Mg2ZrHfS6 [R3] by PET-OMat-S (machine-learned potential) => atomic volume 21 Å^3/atom
GeSi3 [R3m], 4 GPa by DFT (LDA) => lowest optical phonon frequency at Γ (imaginary shown as negative) 88.02 1/cm
PbZnTe2 [P3m1] by DFT (LDA) => stiffness matrix element C11 56.81 GPa, stiffness matrix element C12 24.09 GPa, stiffness matrix element C13 19.85 GPa, stiffness matrix element C33 50.21 GPa, stiffness matrix element C44 -15.93 GPa
BAs, sheet by PW91 => calculated band gap 0.8 eV
wurtzite CdTe [P63mc], 0.5 GPa by HSE06@PBE => calculated band gap 1.3 eV; vs expt.: CdTe (P63mc): band gap = 1.47 eV (film, UV-Vis absorption)
Hf2NCl [P-6m2] by DFT (PBE) => DOS within ~0.2 eV of EF 0.313 states/eV per atom, Fermi-surface average of vF 4.279 10⁵ m/s
Ge7Sn [Pmn21] by DFT (PBEsol) => elastic Debye temperature θD 309.7 K
Cd2SSe [P3m1], using the Hg2SSe cell parameters by DFT (LDA) (remark: without LO-TO splitting) => maximum zone-center phonon frequency (no LO-TO splitting) 263 1/cm
VReSe2S2, sheet, +1% uniaxial strain in its plane, at right angles to a shortest lattice vector by PET-OMAD-S+D3(BJ) (machine-learned potential) => E_strained − E_unstrained 1.014 meV atom⁻¹, 2D uniaxial stress σ (positive in tension) 1.083 N/m
zincblende GaP by GW (G0W0@PBE) => calculated direct band gap 2.783 eV; vs expt.: smallest direct gap = 2.76 eV (300 K)
CrTaC2 [P4/mmm] by DFT (PBE) => atomic volume 10 Å^3/atom
PbS [Cmcm] by DFT (PBE) (remark: doubtful: it includes the strain energy of another functional's geometry) => E_form -0.5 eV per atom; vs expt.: PbS (Fm-3m): formation enthalpy = -100.4 kJ/mol (298 K)
FeVAlO4 [Imma] by PBE+U => net magnetization 0.3 μ_B/atom
SnO2 [P6222] by DFT (r2SCAN) => atomic volume 23 Å^3/atom; vs expt.: SnO2 (P42/mnm): volume = 11.91 Å³/atom (diffraction)
2H-SnS2 [P-3m1], +1.6% biaxial strain in the (0001) plane by PBE+D3(BJ) (remark: doubtful) => unit-cell edge length c 5.712 Å, lattice strain perpendicular to the (0001) planes -1.500 %; vs expt.: unstrained SnS2 (1T layered, P-3m1): a = 3.65, c = 5.9 Å
Ga5N2As3 [Imm2], 3 GPa by DFT (LDA) => atomic volume 17 Å^3/atom
ZrSe2 [P-3m1], uniaxial strain ε = +1% along [1-100] by MACE-MPA-0+D3(BJ) (machine-learned potential) => E_strained − E_unstrained 0.781 meV atom⁻¹, stress along the uniaxial loading direction (positive for tension) 1.010 GPa
Sn2GeZnO4, two-dimensional crystal by DFT (r2SCAN) (remark: without LO-TO splitting) => maximum zone-center phonon frequency (no LO-TO splitting) 586 1/cm
InGaAl2O6 [Cm], uniaxial strain ε = -3% along [100] by PBE+D3 (remark: doubtful) => directional harmonic mean hole mass ⟨1/mh*⟩⁻¹ 0.914 m_0
YGe3 [Cmcm], -1% biaxial strain in the (001) plane by DFT (r2SCAN) => longest Ge bond length in the first coordination shell 2.995 Å, lattice strain perpendicular to the (001) planes 0.633 %
V2TaMoSi4 [Pmm2] by DFT (r2SCAN) => E_form -0.3 eV per atom
GaScO3 [R3] by DFT (PBEsol) => electron band mass 0.47 m_0
SnMgO2 [Imma], +3% biaxial (001) strain at constant perpendicular cell length by rev-vdW-DF2 => average nearest-neighbour interatomic distance 2.094 Å, smallest first-neighbour distance of oxygen 2.036 Å, longest O bond length in the first coordination shell 2.268 Å
PbHgSeTe [Pmm2] by DFT (PBE) => lowest optical phonon frequency at Γ (imaginary shown as negative) 13.86 1/cm
body-centered cubic Al by DFT (PBEsol) (remark: doubtful: the cell is unstable against strain in DFT) => stiffness matrix element C11 49.68 GPa, stiffness matrix element C12 86.14 GPa, stiffness matrix element C44 46.03 GPa
In4AlP2Sb3 [R3m], +2.25% biaxial strain in the (0001) plane by DFT (PBEsol) => atomic volume 31 Å^3/atom
NiO, two-dimensional crystal by DFT (PBEsol) => average nearest-neighbour interatomic distance 1.888 Å, vertical distance between the top and bottom atoms 3.171 Å, a-axis lattice constant 2.669 Å, average Ni-site bond length (3 nearest neighbors) 1.888 Å
GeSi5 [P3m1], uniaxial strain ε = +1% along [0001] by DFT (PBE) => calculated band gap 0.5 eV
ZrN [P63/mmc] by MS2 (remark: doubtful) => Fermi-surface average of vF 4.713 10⁵ m/s
TaNb4N5 [R-3m] by PET-OMAD-S (machine-learned potential) => E_form -1.2 eV per atom
In2AlSb3 [I-4m2] by DFT (PBEsol) => elastic Debye temperature θD 217.8 K
Ni2STe [R3m], (0001)-plane biaxial strain: -1.2% by DFT (LDA) => atomic volume 16 Å^3/atom